DFT results

a chalcopyrite copper indium diselenide(110) slab (I-42d) (t<sub>film</sub> = 10.2 Å) was studied in hybrid DFT (HSE06), where its calculated band gap equals 1.5 eV. As measured, bulk CuInSe2 (I-42d) has a band gap of 1.06 eV (0 K).

A neutral Zr-on-Ti antisite in ZrTi2N3 (P-3m1) (24-atom cell, from the pure elements) was studied in DFT (PBE), where its defect formation energy equals 0.2 eV.

A neutral Se vacancy (next to 3 Nb) in NbMoSe4 (P-6m2) (24-atom cell) was studied in DFT (PBEsol), where its density of states within about 0.4 eV of the Fermi level equals 0.264 states/eV per atom.

Within hybrid DFT (HSE06), the (110) surface of chalcopyrite AgGaSe2 (I-42d) (8.4 Å film) is found to have an electron affinity of 3.9 eV.

Within DFT (r2SCAN), Bi4SeS5 (P21/m) is found to have a mean electronic relative permittivity of 11.32 and a long-wavelength refractive index (mean over directions) of 3.364.

Within DFT (PBEsol), Mg substituting for Zn (site 2 of 2) in Cd4Zn2SSe5 (P3m1) (1 in 6) is found to have a substitution energy of -1.2 eV.

The (001) surface of MnP-type NiSi (Pnma) (11.0 Å film) was studied in vdW-DF-cx, where its density of states within about 0.2 eV of the Fermi level equals 0.377 states/eV per atom.

a RhPb<sub>2</sub>(101) slab (I4/mcm) (t<sub>film</sub> = 11.0 Å) was studied in WC, where its density of states within about 0.2 eV of the Fermi level equals 0.646 states/eV per atom.

The (010) surface of ZrPtSi2 (Pmc21) (20.8 Å film) was studied in DFT (r2SCAN) (remark: doubtful: it includes the strain energy of another functional's geometry), where its surface energy equals 2.4 J/m².

Within DFT (PBE), the (111) surface of bcc Fe (Im-3m) (6.6 Å film) (remark: doubtful) is found to have a density of states within about 0.2 eV of the Fermi level of 1.165 states/eV per atom and a spin polarisation near the Fermi level of -15.27 %.

Within DFT (PBE), substitutional Si on the Sb site in ordered GaP<sub>0.5</sub>Sb<sub>0.5</sub> (P3m1) (1/9 substitution) is found to have a density of states within about 0.4 eV of the Fermi level of 0.097 states/eV per atom.

A nanosheet of HgPBr (Cm) (5 layers thick) was studied in PBE+D3(BJ), where its density of states within about 0.2 eV of the Fermi level equals 0.130 states/eV per atom.

Within DFT (PBEsol), a neutral vacancy on the N sublattice (site 1 of 6) in YScN<sub>2</sub> (P3m1) (36 atoms/cell) (remark: doubtful) is found to have a net spin moment of the cell of 0.175 μB and a largest spin moment on one atom of 0.005 μB.

Substitutional N on the S site in Cd<sub>3</sub>S<sub>2</sub>Se (P-3m1) (1/8 substitution) was studied in DFT (LDA) (remark: doubtful: it includes the strain energy of another functional's geometry), where its substitution energy equals 3.4 eV.

The (110) surface of NbFeSb (F-43m) (4.2 Å film) was studied in MACE-MPA-0+D3(BJ) (machine-learned potential), where its surface energy equals 2.3 J/m².

Within HSE06@PBE, a sheet of Ga2TeSe (P3m1) (2 layers) is found to have a calculated smallest direct gap of 1.640 eV. When GaTe0.5Se0.5 (alloy, monoclinic, C2/m) is measured, the band gap is 1.8 eV (nanostructure, photoluminescence).

Within DFT (PBE), a FeCu(110) slab (P4/mmm) (t<sub>film</sub> = 7.0 Å) is found to have a density of states within about 0.2 eV of the Fermi level of 0.794 states/eV per atom, a spin polarisation near the Fermi level of -69.25 % and a largest spin moment on one atom of 3.006 μB.

Substitutional Pb on the Ga site (site 1 of 4) in ordered GaTe<sub>0.75</sub>S<sub>0.25</sub> (P3m1) (-2% biaxial strain in the (0001) plane, 1/16 doping) was studied in DFT (PBE) (remark: doubtful), where its net spin moment of the cell equals 0.306 μB and its largest spin moment on one atom equals 0.026 μB.

Within PW91, a neutral As vacancy (site 1 of 4) in Ga4AlPAs4 (P1) (30-atom cell) (remark: doubtful: the moment doesn't fit the electron count, so bands are partly filled on this k-mesh) is found to have a net spin moment of the cell of 0.773 μB and a largest spin moment on one atom of 0.058 μB.

Substitutional O on the N site (next to 3 Ge and 1 Zr) in Zr<sub>3</sub>Ge<sub>3</sub>N<sub>8</sub> (R-3m) (1/16 substitution) was studied in MACE-MPA-0 (machine-learned potential), where its substitution energy equals -2.9 eV.

Within revPBE, the (10-10) surface of Re2N (P63/mmc) (5.0 Å film) is found to have a density of states within about 0.2 eV of the Fermi level of 0.544 states/eV per atom.

Within DFT (LDA), a sheet of Sb8Se6TeS5 is found to have a mean distance to the nearest neighbour of 2.616 Å, a height between the outermost atoms of 10.84 Å, a lattice constant a of 3.909 Å, a lattice constant b of 10.93 Å, a mean distance from Te to its 2 nearest neighbours of 2.908 Å and a mean distance from S to its 2 nearest neighbours of 2.616 Å.

Substitutional In on the Ge site (site 2 of 2) in ScGe<sub>2</sub>SbTe<sub>5</sub> (P3m1) (1/8 substitution) was studied in MACE-MPA-0 (machine-learned potential) (remark: doubtful: it includes the strain energy of another functional's geometry), where its substitution energy equals -0.3 eV.

Within hybrid DFT (HSE06), Cd3SSe2 (Cmc21) is found to have a calculated band gap of 1.7 eV.

Within HSE06@PBE, a nanosheet of SnGeSb<sub>4</sub>Te<sub>8</sub> (C2/m) (2 layers thick) is found to have an electron affinity of 4.1 eV.

Within DFT (PBEsol), a quaternary Heusler VFeCoAl(110) slab (t<sub>film</sub> = 6.0 Å) is found to have a calculated band gap of 0.0 eV.

A sheet of In$_{4}$SSe$_{2}$Te (Cm, monoclinic) (1 monolayer) was studied in PBE+D4, where its hole mass (harmonic mean over directions) equals 0.247 m_e.

Within DFT (PBE), a HfSnS<sub>4</sub>(100) slab (P2<sub>1</sub>) (t<sub>film</sub> = 18.6 Å) is found to have an electron affinity of 5.8 eV.

AlInGa2Zn2O8 (C2/m) was studied in DFT (PBEsol), where its mean electronic relative permittivity equals 4.155 and its long-wavelength refractive index (mean over directions) equals 2.038.

A nanosheet of vanadium(III) chloride (VCl<sub>3</sub>) was studied in DFT (PBEsol), where its net moment equals 0.5 μB per atom.

a ZrV<sub>2</sub>CN<sub>2</sub>(11-20) slab (P3m1) (t<sub>film</sub> = 4.5 Å) was studied in DFT (PBEsol), where its density of states within about 0.2 eV of the Fermi level equals 0.664 states/eV per atom.

Pt5Au3 (I4/mmm) was studied in PW91, where its density of states within about 0.4 eV of the Fermi level equals 0.924 states/eV per atom.